## Co1 Cu1 H6 K2, (11-20) thin film, ca. 11 Å thick, in the ordered crystal's own setting
HSE results
calculated direct gap Eg,dir: 2.324 eV

## Ba3 F12 Mg2 Pb1 (Amm2, no. 38)
GAM results
remark: doubtful: it includes the strain energy of another functional's geometry
E_mix (ref. Ba2MgF6 and Pb2MgF6, both I4/mmm): -14.57 meV atom⁻¹

## Al5 Co1 Cu2 Ni2 (P4mm, no. 99)
r2SCAN+rVV10 results
electronic density of states near the Fermi level (within about 0.2 eV): 0.288 states/eV per atom
largest local spin magnetic moment μ_spin: 0.855 μB

## Mg3 Sc1 Zr2 (C2/m, no. 12), neutral point defect V_Mg (next to 8 Mg, 2 Sc and 2 Zr), 36-atom host supercell, chemical potentials taken from the elemental phases
r²SCAN results
formation enthalpy: 1.52 eV

## Al1 Cu3 Pt4 (C2/m, no. 12), (100) facet, film thickness 3.9 Å
GGA-PBEsol results
electronic density of states near the Fermi level (within about 0.2 eV): 0.549 states/eV per atom

## Fe3Co2Ni2 (R3m), (11-20) surface, 6.2 Å film
r²SCAN results
mean distance to the closest neighbouring atom: 2.373 Å
slab thickness between the outermost nuclei: 5.162 Å
shortest interatomic contact: 2.269 Å

## Ba1 Zn1 (Pm-3m, no. 221), (110) facet, film thickness 11.3 Å
r²SCAN results
mean distance to the closest neighbouring atom: 3.363 Å
slab thickness between the outermost nuclei: 8.770 Å
shortest interatomic contact: 3.342 Å

## BiNbO4 (C2/c)
MACE-MPA-0 (machine-learned potential) results
V/N: 13.6 Å^3/atom
experiment: BiNbO4 (P-1): volume 13.55 Å³/atom (diffraction)

## Au4 Ni1 Pd1 Sn8 (C2/m, no. 12)
r²SCAN results
V/N: 22.5 Å^3/atom

## post-perovskite NaZnF3, neutral point defect V_F (site 1 of 2), 30-atom supercell
GGA-PBEsol results
remark: doubtful
total spin moment ms of the cell: 0.927 μB

## Ca1 O1 (P6_3/mmc, no. 194), (11-20) facet, film thickness 9.9 Å
GGA-PBEsol results
surface energy per unit area: 0.83 J/m^2
experiment: Ca1 O1 (Fm-3m): mean surface energy 1.31 J/m² (298 K, surface enthalpy)

## Pd5 Se1 (C2/m, no. 12)
GGA-PBEsol results
V/N: 14.9 Å^3/atom

## HfZr2S3Se3, As substituting for S in a sheet, 1 in 12
GGA-PBEsol results
remark: doubtful
WF: 5.97 eV

## Ti4MnCo3 (P4/mmm)
GGA-PBEsol results
electronic density of states near the Fermi level (within about 0.4 eV): 0.941 states/eV per atom

## Ag1 As1 Na2 S4 (Pmn2_1, no. 31)
M08-HX results
median energy of optical transitions: 9.964 eV

## In2 Li3 (R-3m, no. 166), (10-11) facet, film thickness 7.8 Å
r²SCAN results
WF: 3.25 eV

## L21 TiCo2Si
OFR2 results
electronic density of states near the Fermi level (within about 0.4 eV): 0.281 states/eV per atom
degree of spin polarisation around EF: 76.51 %
largest local spin magnetic moment μ_spin: 1.026 μB

## Ge1 Sb2 Zr6 (P-62m, no. 189), (10-10) facet, film thickness 6.5 Å
PET-OMAD-S (machine-learned potential) results
surface energy per unit area: 1.54 J/m^2

## Fe4 Pt1 (I4/m, no. 87), (110) facet, film thickness 9.2 Å
r²SCAN results
surface energy per unit area: 2.67 J/m^2

## H6 Ir1 Li1 Rb2 (P-3m1, no. 164), (11-20) facet, film thickness 11.8 Å
GGA-PBEsol results
calculated bandgap: 2.43 eV

## Ag2 As2 Ba1 Ca1 (P-3m1, no. 164)
HSE results
calculated largest energy gap near the Fermi level: 0.548 eV
calculated HOMO-LUMO gap: 0.548 eV

## Hg19 Rb5 (I4/m, no. 87), point defect Al_Hg (4-fold site), site fraction 1/19
r²SCAN results
electronic density of states near the Fermi level (within about 0.4 eV): 0.380 states/eV per atom

## Ge4 La2 Mn1 Zn3 (P-4m2, no. 115)
GGA-PBEsol results
electronic density of states near the Fermi level (within about 0.4 eV): 0.408 states/eV per atom
degree of spin polarisation around EF: -35.90 %
largest local spin magnetic moment μ_spin: 3.209 μB

## Sc9Hf6As2N10 (Cm), far pair
GGA-PBEsol results
electronic density of states near the Fermi level (within about 0.4 eV): 0.326 states/eV per atom
pair binding energy (negative = bound): -0.515 eV

## In1 Se3 Y1 (P2_1/m, no. 11), (010) facet, film thickness 4.1 Å
GGA-PBEsol results
E_vac − E_VBM: 5.72 eV

## N1 Ti2 Zn1, (10-10) thin film, with a thickness of about 13 Å
optPBE-vdW results
electronic density of states near the Fermi level (within about 0.2 eV): 0.695 states/eV per atom

## WMoRu3Co3 (P-6m2), Fe substituting for Ru, 1 in 9
HSE results
ΔE_sub: 1.69 eV

## MgBeGe2P3Sb (P1)
r²SCAN results
isotropic aggregate VS: 3.313 km/s
Debye temperature from elastic wave velocities: 393.6 K

## Ni1 Ru2 Sc3 (P4/mmm, no. 123)
WC results
electronic density of states near the Fermi level (within about 0.4 eV): 0.539 states/eV per atom

## Br3 Nb1 Te1 (P2/c, no. 13), point defect Se_Te, site fraction 1/8
rVV10 results
ΔE_sub: -0.36 eV

## Al2 Co1 Hf1 (P4/mmm, no. 123), neutral point defect B_i, 32-atom host supercell, chemical potentials taken from the elemental phases
r2SCAN+rVV10 results
remark: doubtful: it includes the strain energy of another functional's geometry
formation enthalpy: 0.43 eV

## Al3 Pd1 Ta2 (P6_3/mmc, no. 194)
PET-OMAD-S (machine-learned potential) results
Voigt–Reuss–Hill shear modulus: 98.97 GPa
VRH-averaged elastic modulus E: 247.8 GPa
elastic stiffness coefficient c11: 294.1 GPa
elastic stiffness coefficient c12: 85.97 GPa
elastic stiffness coefficient c13: 104.6 GPa
elastic stiffness coefficient c33: 321.6 GPa